Measurements on unstrained BaSiF6 (R-3m) find a volume of 13.08 Å³/atom (diffraction). We ran r2SCAN+D3(BJ) on BaSiF6 [Fm-3m] (+4.5% biaxial strain in the (001) plane) and found that its cell volume per atom is 21.1 Å^3/atom. When Hg5Se2Te3 [I-4m2] is calculated with PET-OMAD-S (machine-learned potential), the cell volume per atom is 32.3 Å^3/atom. We ran revPBE0 on LaAuO2 [R-3m] and found that its cell volume per atom is 19.6 Å^3/atom. As measured, unstrained Zn2SiO4 (R-3) has a volume of 12.42 Å³/atom (diffraction). When zinc silicate (Zn2SiO4) [I-42m] (uniaxial strain ε = +1% along [001]) is calculated with mBEEF, the cell volume per atom is 12.6 Å^3/atom.